Computed values

| Crystal | Space group | Case | Theory | Remark | Result | measured |
|---|---|---|---|---|---|---|
| monoclinic GaAl$_{4}$P$_{2}$Sb$_{3}$ | Cm, monoclinic | (010) surface plane, slab thickness = 4.2 Å | r²SCAN | - | ionization potential 5.52 eV | - |
| tetragonal AgCd$_{2}$GaS$_{4}$ | I-42m, tetragonal | (100) surface plane, slab thickness = 5.7 Å | HSE12 | - | theoretical E$_{g}$ 2.82 eV | bulk AgCd2GaS4 (Pmn21): band gap 2.15 eV (300 K) |
| Ba2Pt3Ga | Pmm2 | neutral Ba interstitial, 24-atom cell, from the pure elements | DFT-LDA | doubtful: it includes the strain energy of another functional's geometry | formation energy E$_{f}$ 0.82 eV | - |
| monoclinic Fe$_{3}$PtPd$_{2}$Ni$_{2}$ | Cm, monoclinic | - | GGA-PBEsol | - | cell length a 5.196 angstrom; lattice parameter b 14.76 angstrom; lattice constant c 2.632 angstrom | - |
| tetragonal NbPt$_{3}$ | I4/mmm, tetragonal | - | GGA-PBEsol | - | bulk modulus K 284 GPa | - |
| orthorhombic YIr$_{2}$B$_{2}$ | Fddd, orthorhombic | - | mTASK | - | average DOS within approximately ±0.2 eV of the Fermi level 0.323 states/eV per atom | - |
| Zr3Ir2PdAl3 | - | (10-10) film, about 12 Å thick (on the ordered crystal's own axes) | optPBE-vdW | - | average DOS within approximately ±0.2 eV of the Fermi level 0.690 states/eV per atom | - |
| rhombohedral Sc$_{2}$Ag$_{2}$C | R-3m, rhombohedral | (11-20) surface plane, slab thickness = 9.7 Å | HSE | - | average DOS within approximately ±0.2 eV of the Fermi level 0.390 states/eV per atom | - |
| 3R-LiTiS$_{2}$ | R-3m, rhombohedral | neutral Li-on-Ti antisite, 52-atom cell, μ$_{i}$ = μ$_{i}$(pure element) | r²SCAN+rVV10 | - | formation energy E$_{f}$ 0.67 eV | - |
| delta′-Ti$_{2}$N | I4$_{1}$/amd, tetragonal | (101) surface plane, slab thickness = 7.4 Å | r²SCAN+rVV10 | - | average DOS within approximately ±0.2 eV of the Fermi level 0.830 states/eV per atom | - |
| monoclinic Cd$_{7}$S$_{3}$SeTe$_{3}$ | Cm, monoclinic | I substitutional on Te (site 1 of 3), substituted fraction x = 1/9 | DFT-LDA | - | theoretical energy separation between the highest filled and lowest empty states 0.000 eV | - |
| trigonal In$_{2}$Ga$_{4}$As$_{3}$Sb$_{3}$ | P31m, trigonal | - | PET-OMat-S+D3(BJ) (machine-learned potential) | - | polycrystalline shear modulus in the Voigt-Reuss-Hill approximation 27.12 GPa; E$_{VRH}$ 69.33 GPa; stiffness matrix element C11 92.12 GPa; stiffness matrix element C12 37.68 GPa; stiffness matrix element C13 24.65 GPa; stiffness matrix element C33 111.1 GPa | - |
| Sc2Co2Zn | Immm | - | GGA-PBEsol | - | heat of formation -0.37 eV atom⁻¹ | - |
| tetragonal HfZrTa$_{2}$Ge$_{2}$ | I4mm, tetragonal | neutral Zr monovacancy, 30-atom cell, μ$_{i}$ = μ$_{i}$(pure element) | r²SCAN | - | formation energy E$_{f}$ 4.59 eV | - |
| Ti2TaW3N6 | Pmm2 | neutral N vacancy (next to 2 Ti and 4 W), 24-atom cell, from the pure elements | PET-OMAD-S (machine-learned potential) | - | formation energy E$_{f}$ 2.83 eV | - |
| tetragonal Fe$_{7}$Ir | I4/mmm, tetragonal | neutral Fe monovacancy (site 2 of 3), 32-atom supercell, Ir-rich conditions | MS0 | doubtful: it includes the strain energy of another functional's geometry | formation energy E$_{f}$ 2.25 eV | - |
| LuTaO4 | P2/c | S substituting for O (4-fold site), 1 in 16 | r²SCAN | - | substitution energy E$_{sub}$ 4.35 eV | - |
| Tl$_{4}$InI$_{5}$ | - | (010)-oriented film, approx. thickness 10 Å, Au instead of the outermost In | r²SCAN | - | ionization potential 5.22 eV | - |
| Na4NiPtSe4 | Cm | - | MACE-MPA-0 (machine-learned potential) | - | volume per atom 22.3 Å³/atom | - |
| tetragonal TaNbMoMn | P4mm, tetragonal | - | PET-OMat-S (machine-learned potential) | - | bulk modulus K 217 GPa | - |
| K2AuSb | Cmcm | - | GW (G₀W₀@r²SCAN) | - | theoretical widest gap in the density of states around E$_{F}$ 1.522 eV; theoretical energy separation between the highest filled and lowest empty states 1.522 eV | - |
| Ag2Ga2SeTe3 | C2 | P substituting for Te (site 2 of 2), 1 in 12 | HSE | - | theoretical widest gap in the density of states around E$_{F}$ 1.167 eV; theoretical energy separation between the highest filled and lowest empty states 0.000 eV | - |
| cubic Ni | Fm-3m, cubic | (111) surface plane, slab thickness = 6.0 Å | GGA-PBEsol | - | average DOS within approximately ±0.2 eV of the Fermi level 1.912 states/eV per atom; spin polarization around the Fermi energy -83.44 %; largest local magnetic moment (spin contribution) 0.681 Bohr magnetons | - |
| Y2BiO2 | I4/mmm | Cd substituting for Y, 10% Cd | HSEsol | - | average DOS within approximately ±0.4 eV of the Fermi level 0.115 states/eV per atom | - |